Calculated properties

Crystal & Space group & Case & Functional & Remark & Result & lab value \\
\hline
Ga4Se3S & P63mc & - & HSE06+D3(BJ) & - & lowest optical phonon frequency at Γ (imaginary shown as negative) 15.01 cm⁻¹ & - \\
Cs2PbClI3Br2 & Fmm2 & - & BLYP & doubtful: it includes the strain energy of another functional's geometry & ΔEf -1.1 eV atom⁻¹ & - \\
CdSe & Fm-3m & - & PET-OMAD-S (machine-learned potential) & - & longitudinal wave speed cL in a polycrystal 3.868 km s⁻¹; isotropic aggregate VS 2.064 km s⁻¹; θD from the mean sound velocity 243.8 K & CdSe (P63mc): longitudinal speed of sound = 3.68 km/s (polycrystal, 295 K, ultrasonic pulse-echo), transverse speed of sound = 1.54 km/s (300 K), Debye temperature = 180 K \\
AcSCl & F-43m & (111) in-plane biaxial strain of -0.5% & HSE12 & - & atomic volume 29 Å³ per atom & - \\
Cs2NaInH6 & Fm-3m & - & PBEsol+D3(BJ)-ATM & - & total (electronic + ionic) dielectric constant 10 & - \\
GaAl3N4 & P3m1 & P = 15 GPa & mBJ & - & theoretical lowest direct bandgap 4.851 eV & GaAl3N4 (alloy, P63mc): band gap = 5.2 eV (film, doped, 295 K, photoluminescence) \\
CsSrSb2As2 & Pm & - & MACE-MPA-0 (machine-learned potential) & without LO-TO splitting & highest Γ-point phonon frequency 180 cm⁻¹ & - \\
AlInGa4PAs5 & Pmm2 & - & GFN1-xTB (tight binding) & - & G_Hill 27.20 GPa; Hill-averaged Young's modulus 71.18 GPa; maximum zone-centre phonon frequency ω_max of the modelled cell 334.6 cm⁻¹; formation energy referenced to the Pmm2 phases of In2Ga4PAs5 and Al2Ga4PAs5 -21.61 meV/atom; isotropic Poisson ratio (VRH) 0.308; empirically estimated Vickers hardness 4.107 GPa & - \\
SrCu3Si2 & P6/mmm & - & optB88-vdW & - & atomic volume 17 Å³ per atom & - \\
In2Ga2AlSb5 & R3m & - & DFT (LDA) & - & atomic volume 30 Å³ per atom & - \\
KHI2 & I4/mcm & +3% biaxial strain in the (001) plane & vdW-DF3-opt1 & - & average in-plane stress (σxx + σyy)/2 (tensile > 0) 0.922 GPa & - \\
LuScO2S & P4mm & with the lattice vectors of LaScO2S & DFT-r2SCAN & - & mean nearest-neighbour distance 2.228 Å; average of the 4 shortest interatomic distances from the Lu site 2.289 Å & - \\
Cd2Hg3Zn3S8 & P3m1 & - & DFT-PBEsol & - & stiffness matrix element C33 120.6 GPa; stiffness matrix element C44 17.83 GPa; isotropic Poisson ratio (VRH) 0.357; longitudinal wave speed cL in a polycrystal 3.969 km s⁻¹; isotropic aggregate VS 1.872 km s⁻¹; θD from the mean sound velocity 221.3 K & - \\
CoNi2 & Fmmm & - & DFT-r2SCAN & - & total magnetic moment per atom 1.1 μB/atom & - \\
In2Al2PAs3 & P-4m2 & - & LAK & - & atomic volume 26 Å³ per atom & - \\
RbCl2 & I4/mmm & - & PBEsol+D4 & - & lowest optical phonon frequency at Γ (imaginary shown as negative) 24.44 cm⁻¹; mean high-frequency relative permittivity 3.277; mean long-wavelength refractive index 1.810; signed birefringence (nε − nω) 0.766 & - \\
CaAuAg3 & I4mm & - & r2SCAN+D3(BJ)-ATM & - & theoretical electronic band gap 0.0 eV & - \\
PbCdSn2Se4 & Pmmm & - & r2SCAN+rVV10 & doubtful: it includes the strain energy of another functional's geometry & ΔEf -0.5 eV atom⁻¹ & - \\
Sr4ZnAu & P4/mmm & - & DFT-PBEsol & - & stiffness matrix element C33 43.74 GPa; stiffness matrix element C44 0.54 GPa; isotropic Poisson ratio (VRH) 0.413 & - \\
Ba2ScAgO4 & P4/mmm & - & r2SCAN+D3(BJ)-ATM & - & average electron effective mass 1.57 m0 & - \\
Mo2Ir & I4/mmm & - & DFT-HSE06 & - & density of electronic states g(E) within roughly 0.2 eV on either side of the Fermi level 0.378 states/eV per atom; ⟨vF⟩ 7.194 10⁵ m/s & - \\
YCuZn & Cmcm & - & PET-OMAD-S (machine-learned potential) & - & atomic volume 18 Å³ per atom & - \\
KNaSe & F-43m & - & DFT (LDA) & - & θD from the mean sound velocity 197.6 K & - \\
NiAg & R-3m & - & DFT-PBEsol & - & ΔEf 0.2 eV atom⁻¹ & - \\
In2GaAl3P6 & P31m & - & DFT-r2SCAN & - & mean high-frequency relative permittivity 8.277; mean long-wavelength refractive index 2.877 & - \\
RhPt2Cu & Pmmm & with the lattice vectors of CoPt2Cu & SevenNet-0 (machine-learned potential) & - & lowest optical phonon frequency at Γ (imaginary shown as negative) 72.02 cm⁻¹ & - \\
SrPb3Se4 & Cmmm & - & DFT-r2SCAN & doubtful & average electron effective mass 0.17 m0 & - \\
La6InSn3 & Pmm2 & - & r2SCAN-L & - & theoretical electronic band gap 0.0 eV & - \\
ZrNi2Si2 & I4/mmm & - & DFT (LDA) & - & ΔEf -0.9 eV atom⁻¹ & - \\
Ba3OS2 & P-3m1 & - & DD-RSH-CAM & - & theoretical lowest direct bandgap 3.866 eV & - \\
InGa2AlSb3As & Amm2 & - & DFT-r2SCAN & - & maximum zone-centre phonon frequency ω_max of the modelled cell 335.2 cm⁻¹; formation energy referenced to the Amm2 phases of InGa2AlSb4 and InGa2AlAs4 11.79 meV/atom & - \\
stannous oxide & Pmn21 & (001) in-plane biaxial strain of +2% & r2SCAN+rVV10 & - & perpendicular strain ε⊥ along the (001) normal -2.943 % & - \\